Calculations on Ni2Fe3 [C2/m] with DFT-r2SCAN yield a density of states within about 0.2 eV of the Fermi level of 0.817 states/eV per atom, a spin polarisation near the Fermi level of -68.58 % and a largest spin moment on one atom of 2.790 μB. Measurements on Fe0.6Ni0.4 (alloy, Fm-3m) find an ordered moment of 2.44 μB (polycrystal, for Fe, 298 K, disordered, neutron scattering). With DFT-PBE, we obtain for MoSnS4 [P2/m] a computed band gap of 0.0 eV. With DFT-r2SCAN, we obtain for hexagonal ReB2 a volume of 9 Å³ per atom. Measurements on it find a volume of 9.08 Å³/atom (diffraction). With SevenNet-l3i5 (machine-learned potential), we obtain for ZrHf3Si8 [Cm] (remark: without LO-TO splitting) a top optical phonon of 403 cm⁻¹. With PBE+rVV10L+U, we obtain for MnS [R-3m] (+0.8% uniaxial strain along [0001]) a volume of 18 Å³ per atom. In experiments on unstrained MnS (F-43m), the volume is 21.95 Å³/atom (diffraction). Calculations on Pb2Si6C7Ge [P3m1] (biaxial ε_∥ = -2.4%, (0001) plane) with DFT (LDA) yield a volume of 13 Å³ per atom. Calculations on CrN [I4/mmm] (under 10 GPa pressure) with DFT-PBEsol yield a largest spin moment on one atom of 2.016 μB. In experiments on CrN (orthorhombic antiferromagnetic, Pnma) at ambient pressure, the ordered moment is 2.36 μB (for Cr, neutron diffraction). Calculations on TiAl [P4/nmm] (+3% uniaxial strain along [110]) with DFT-PBEsol yield a volume of 16 Å³ per atom. With rigid-ion Morse (force field), we obtain for Li4ZrTiSi2O10 [P4mm] (remark: doubtful: it relaxed to a cell whose proportions differ from the given one's by over 8%) a volume of 10 Å³ per atom. With rev-vdW-DF2, we obtain for Mo2WS4Se2 [P3m1] (+1.5% uniaxial strain parallel to [1-100]) a mean transverse strain of -0.353 %. Calculations on proustite Ag3AsS3 (biaxial ε_∥ = -2.4%, (0001) plane) with TPSS (remark: doubtful) yield a mean electron mass of 0.47 electron masses. With vdW-DF-C09, we obtain for WC [R3m] (biaxial ε_∥ = -3.6%, (0001) plane) a computed band gap of 0.0 eV. Experiment gives unstrained WC (P-6m2) a band gap of 0 eV (a metal, no gap). With MACE-MPA-0 (machine-learned potential), we obtain for Fe5CoNi2B8 [Pm] a volume of 8 Å³ per atom. With DFT-PBEsol, we obtain for LaB12Sn [P4/mmm] a computed band gap of 0.0 eV. Calculations on Mo4WTaP6 [Pmm2] with LAK (remark: doubtful: it includes the strain energy of another functional's geometry) yield an energy of formation of -0.6 eV per atom. Calculations on Pt2HfLa [Amm2] with vdW-DF-C09 yield a density of states within about 0.2 eV of the Fermi level of 0.635 states/eV per atom and a mean Fermi velocity of 4.350 10⁵ m/s. With MACE-MPA-0 (machine-learned potential), we obtain for Nb3Sr2BaO9 [P4/mmm] (remark: without LO-TO splitting) a top optical phonon of 560 cm⁻¹. Calculations on SnVTe4 [P3m1] with PBE+D3(BJ) yield a volume of 27 Å³ per atom. With PET-OMat-S (machine-learned potential), we obtain for TiHfS2Se2 [C2] a lowest optical phonon at the zone centre (negative if imaginary) of 42.60 cm⁻¹. With DFT-PBEsol, we obtain for CuTiF6 [P-1] a largest spin moment on one atom of 0.741 μB. With DFT-PBEsol, we obtain for a free-standing 2D crystal of CaCl2 (uniaxial strain ε_yy = -3%, y in-plane and ⊥ shortest lattice vector) a computed smallest direct gap of 5.976 eV. Calculations on rutile TiO2 (same cell size and shape as MoO2) with DFT-PBE yield a shear modulus (Hill average) of 90.68 GPa, a Young's modulus (Hill average) of 224.3 GPa, an elastic constant C11 of 203.4 GPa, an elastic constant C12 of 91.35 GPa and an elastic constant C13 of 108.3 GPa. As measured, unstrained TiO2 (P42/mnm) has a C12 of 177 GPa. As measured, unstrained TiO2 (rutile, P42/mnm) has a shear modulus of 115 GPa (isotropic average), a Young's modulus of 283 GPa (ceramic), a C11 of 273 GPa (single crystal, 293 K) and a C13 of 149 GPa (single crystal, 293 K). With DFT-PBEsol, we obtain for Pb2ZnSe3 [P3m1] a density of 6.330 g/cm³, a mean distance to the nearest neighbour of 2.655 Å, a lattice constant a of 4.087 Å, a lattice constant c of 25.99 Å and a mean distance from the Pb site to its 4 nearest neighbours of 2.953 Å. Calculations on MnPtAgF6 [Cc] with PBE+U yield an energy of formation of -1.9 eV per atom.